PET-OMat-S (machine-learned potential) run on MgCd2SeTe2 in P3m1 finished: elastic constant C44 = 12.14 GPa, Poisson's ratio (Hill average) = 0.331, longitudinal speed of sound in a polycrystal = 3.365 km/s, transverse speed of sound in a polycrystal = 1.691 km/s, elastic Debye temperature = 175.7 K
r²SCAN run on WTiSi2 in Pmc21, -0.75% uniaxial strain along [010] finished: volume = 14 Å³/atom
GGA-PBE run on Fe6PtPd5 in P4/mmm, -1.6% uniaxial strain along [100] finished: magnetic moment = 1.6 μB/atom
PBE+D3(BJ) run on InVS2Se2 in Cm, +0.75% uniaxial strain along [001] finished: magnetic moment = 0.3 μB/atom
GGA-PBEsol run on argutite (GeO2) (remark: doubtful; without LO-TO splitting) finished: highest zone-center phonon = 817 cm-1 [lab value: highest zone-centre phonon = 873 cm⁻¹ (rutile-type, 300 K, micro-Raman spectroscopy)]
MACE-MPA-0 (machine-learned potential) run on half-Heusler IrMnSb in F-43m finished: volume = 19 Å³/atom
r²SCAN run on TiNb4VN6 in Pmm2 finished: volume = 10 Å³/atom
HSE06@PBE run on BaO2 in Pnma finished: calculated smallest direct gap = 5.279 eV
GGA-PBEsol run on Cu2S in I41/amd, +2.25% biaxial strain in the (001) plane finished: volume = 15 Å³/atom [lab value: unstrained Cu2S (P43212): volume = 15.02 Å³/atom (diffraction)]
MACE-MPA-0 (machine-learned potential) run on AgIn3O2 in R-3m finished: volume = 22 Å³/atom
GGA-PBE run on OsPb in P213 finished: lowest optical phonon at the zone centre (negative if imaginary) = 31.44 cm⁻¹
PBE+U run on K3CrGe2O7 in C2/c finished: volume = 18 Å³/atom
GGA-PBEsol run on Fe2Co2PdNi in P4/mmm finished: density of states within about 0.2 eV of the Fermi level = 0.920 states/eV per atom, spin polarisation near the Fermi level = -67.60 %, largest spin moment on one atom = 2.758 μB
PBE+D3(BJ) run on PbGePAs in R3m, at 4 GPa finished: change in volume = -10.53 %
r²SCAN run on InBi in P4/nmm finished: density of states within about 0.4 eV of the Fermi level = 0.303 states/eV per atom
r²SCAN run on Sr2Fe2O5 in P4/mmm, spins ferromagnetic finished: density of states within about 0.2 eV of the Fermi level = 0.111 states/eV per atom, spin polarisation near the Fermi level = -24.78 %, largest spin moment on one atom = 3.905 μB [lab value: Sr2Fe2O5 (Pnma): ordered moment = 4.5 μB (for Fe, 77 K)]